With DFT-r2SCAN, we obtain for hcp elemental lithium (No. 194) (uniaxial strain ε = +3% along [0001]) a resistivity times mean free path, ρλ (in the basal plane) of 9.578 10⁻¹⁶ Ω m² and a resistivity times mean free path, ρλ (along c) of 10.94 10⁻¹⁶ Ω m².
Calculations on β-trilithium antimonide (pressure: 1.5 GPa) with DFT-PBE yield a volume of 16.9 Å³/atom. Measurements on Li3Sb (Fm-3m) at ambient pressure find a volume of 17.75 Å³/atom (diffraction).
With DFT (LDA), we obtain for tetragonal Pd2BC2 (No. 139) a volume of 10.0 Å³/atom.
Calculations on hexagonal zinc monosulfide (uniaxial strain ε = -1% along [0001]) with DFT-PBE yield a volume of 20.0 Å³/atom. As measured, unstrained ZnS (P63mc) has a volume of 19.81 Å³/atom (diffraction).
Calculations on ZnTe (F-43m) (at 1.5 GPa) with DFT-PBEsol yield a volume of 27.2 Å³/atom. In the lab, ZnTe (F-43m) at ambient pressure shows a volume of 28.22 Å³/atom (diffraction).
With DFT-r2SCAN, we obtain for NaNSiO (R3m) a volume of 16.3 Å³/atom.
Calculations on Heusler GaNi2Ti (No. 225) with DFT-PBEsol yield an elastic constant C44 of 103.2 GPa, a Poisson's ratio (Hill average) of 0.357, a longitudinal speed of sound in a polycrystal of 5.761 km/s, a transverse speed of sound in a polycrystal of 2.715 km/s and an elastic Debye temperature of 394.6 K.
Calculations on cubic Bi3Sc4Sb (No. 221) with DFT-PBEsol yield a density of 7.470 g/cm³, a mean distance to the nearest neighbour of 2.955 Å, a lattice constant a of 5.910 Å, a mean distance from Sb to its 6 nearest neighbours of 2.955 Å and a mean distance from Bi to its 6 nearest neighbours of 2.955 Å.
Calculations on hexagonal zinc monoselenide with PBE0@PBE yield a calculated smallest direct gap of 3.154 eV. Measurements on it find a band gap of 2.8 eV (wurtzite, 300 K, direct).
With DFT-PBEsol, we obtain for orthorhombic SnHf3O8 (No. 71) a mean electron effective mass of 0.50 m_e.
Calculations on cubic Li3NaI4 (No. 221) with PBE+D3 yield a shear modulus (Hill average) of 15.11 GPa, a Young's modulus (Hill average) of 37.20 GPa, a highest zone-centre vibration of the computed cell of 195.5 cm⁻¹, an energy of mixing from NaI and LiI in the Fm-3m structure of 18.68 meV/atom, a Poisson's ratio (Hill average) of 0.231 and a longitudinal speed of sound in a polycrystal of 3.265 km/s.
Calculations on HfSnS4 (I-4) with DFT-PBEsol yield an elastic Debye temperature of 137.9 K.
Calculations on rhombohedral WVHfC2 (No. 160) with PBE+rVV10L (remark: doubtful: it includes the strain energy of another functional's geometry) yield a formation energy of -0.45 eV/atom.
With WC, we obtain for rock-salt NaCl (Fm-3m) a calculated smallest direct gap of 4.983 eV. In the lab, NaCl (Fm-3m) shows a band gap of 8.61 eV (NaCl structure).
Calculations on delafossite silver indium oxide (No. 166) (biaxial ε∥ = +1%, (0001) plane) with SCAN yield a volume of 14.9 Å³/atom. Experimentally, unstrained AgInO2 (R-3m) has a volume of 14.63 Å³/atom (diffraction).
Calculations on sphalerite-type cadmium(II) selenide with DFT (LDA) yield a volume of 27.7 Å³/atom. In experiments on CdSe (P63mc), the volume is 28.05 Å³/atom (diffraction).